PBEsol run on Fe1 Ni2 Pd1(100) surface in I4/mmm, film 3.6 angstroms in thickness finished: density of states within about 0.2 eV of the Fermi level = 1.192 states/eV per atom, spin polarisation near the Fermi level = -66.86 %, largest spin moment on one atom = 3.016 μB
r2SCAN+rVV10 run on Heusler LiPd2Ge in Fm-3m, Au substituting for Pd, 1 in 16 finished: density of states within about 0.4 eV of the Fermi level = 0.421 states/eV per atom
PBE0@PBE run on Cd1 S1 Se1 Zn1(11-20) surface in P3m1, film 6.2 angstroms in thickness finished: electron affinity = 3.39 eV
AM05 run on moganite (SiO2), (001)-oriented surface, film 10.3 angstroms in thickness finished: electron affinity = 4.71 eV; vs experimental value: SiO2 (phase not stated): electron affinity = 0.9 eV
PET-OMAD-S (machine-learned potential) run on MoSi2-type Hf2Cu in I4/mmm finished: volume = 18.2 Å³ per atom; vs experimental value: volume = 18.64 Å³/atom (diffraction)
PBE run on Al3 As3 B2 P2 in R3m, O-for-P substitution (O_P) (next to 1 B), 1-in-6 replacement finished: substitution energy = -1.53 eV
LDA run on N3 V1 Zr2 in P-3m1 (remark: doubtful) finished: density of states within about 0.2 eV of the Fermi level = 0.511 states/eV per atom
SCAN run on Bi2 Tl1 in P6/mmm, Ge-for-Tl substitution (Ge_Tl), 1-in-12 replacement (remark: doubtful: it includes the strain energy of another functional's geometry) finished: substitution energy = 1.16 eV
PBEsol run on MgZrSb2 in R-3m, S substituting for Sb, 1 in 14 finished: lattice constant a = 3.994 Å, lattice constant c = 21.22 Å, mean distance from the doped site to its 6 nearest neighbours = 2.730 Å, change in volume per atom = -2.275 %
rev-vdW-DF2 run on PbBrI in R3m, sheet, 2 layers (remark: doubtful) finished: electron affinity = 4.48 eV
LDA run on tetragonal CuZr2(001) surface, film 16.6 angstroms in thickness finished: work function = 4.26 eV
r2SCAN run on In1 N6 Sc2 Y3 in P2/m, Sr-for-Sc substitution (Sr_Sc), 1-in-4 replacement finished: lattice constant a = 5.896 Å, lattice constant b = 3.401 Å, lattice constant c = 8.314 Å, mean distance from the doped site to its 6 nearest neighbours = 2.543 Å, change in volume per atom = 3.969 %